Simulation summary

At the GAM level, WMoRhPt (space group Pmmm) shows an average volume per atom of 15.1 Å³/atom.
According to SCAN, ordered Cd0.25Zn0.75O (space group P-4m2) (uniaxial strain ε = -1% along [001]) has a computed minimum direct band gap of 0.621 eV. In the lab, Cd0.25Zn0.75O (alloy, P63mc) shows a band gap of 2.46 eV (film, near-band-edge luminescence).
According to hybrid DFT (HSE06), hexagonal Pd2Ge (space group P-62m) has an average volume per atom of 14.9 Å³/atom.
According to r2SCAN+rVV10+SOC, ordered ZnS0.25Se0.75 (space group I-42m) (uniaxial strain ε = -1% along [001]) has a computed minimum direct band gap of 1.947 eV.
At the DFT (r2SCAN) level, Mg3N2 (space group R-3c) (at 4 GPa) shows a frequency of the lowest Γ-point optical mode (negative values denote imaginary frequencies) of 235.8 cm^-1, a mean phonon thermal conductivity κ_ph at a temperature of 300 K of 19.63 W/mK, a κ_L (⊥ c, 300 K) of 19.12 W/mK, a c-axis phonon thermal conductivity κ_ph at T = 300 K of 20.64 W/mK and an average lattice thermal conductivity of the isotopically pure crystal at 300 K of 20.59 W/mK.
At the GFN1-xTB (tight binding) level, Al4BP5 (space group R3m) (remark: without LO-TO splitting) shows a highest-frequency Γ mode without LO–TO splitting of 639 cm^-1.
According to hybrid DFT (HSE06), RbCdBiI6 (space group P312) (at 6 GPa) has a computed band-gap energy of 3.23 eV.
At the DFT-PBEsol level, AgAl3As2Te2 (space group P-4m2) shows an average volume per atom of 26.3 Å³/atom.